Simulation summary

According to CAM-B3LYP, orpiment (As2S3) in P21/c (on the r2SCAN+rVV10 structure) has a calculated Eg (direct) of 5.73 eV. Experimentally, As2S3 (phase not stated) has a smallest direct gap of 2.9 eV (single crystal, 10 K, strong direct-transition edge, optical absorption). At the PBE+D3 level, rock-salt TaC shows an average volume per atom of 11.0 Å³ per atom. In the lab, TaC (Fm-3m) shows a volume of 11.04 Å³/atom (diffraction). At the r²SCAN level, CoP2 in P21/c shows a lattice constant a of 5.516 Å, a lattice constant b of 5.522 Å, a cell parameter along the c axis of 5.583 Å and an angle between the a and c axes of 114.32 °. As measured, it has a = 5.55, b = 5.54, c = 5.61 Å (powder, on the paper's own axes). At the BLYP level, B2 YMg in Pm-3m shows a lattice constant a of 3.828 Å. As measured, it has a = 3.796 Å (experiment quoted from Pearson's Handbook). According to r2SCAN+rVV10, MoPt2-type VPt2 has a ΔEf of -0.61 eV/atom. Measurements on VPt2 (Immm) find a formation enthalpy of -111.6 kJ/mol, or -0.3856 eV/atom (direct synthesis calorimetry at 1473 K). At the vdW-DF-cx level, A15 Nb3Pb shows a ΔEf of 0.08 eV/atom. In the lab, Nb3Pb (Pm-3n) shows a formation enthalpy of -41.6 kJ/mol, or -0.1078 eV/atom (high-temperature direct synthesis calorimetry). At the MS2 level, magnesite (MgCO3) shows an incompressibility of 117 GPa. In the lab, it shows a bulk modulus of 107 GPa (calcite structure, powder, 300 K, high-pressure energy-dispersive XRD). According to PBE0, L12 FePt3 in Pm-3m has a total magnetic moment per atom of 1.36 μ_B/atom. As measured, FePt3 (disordered fcc, Fm-3m) has a saturation moment per atom of 1 μB (disordered by cold working, low temperature).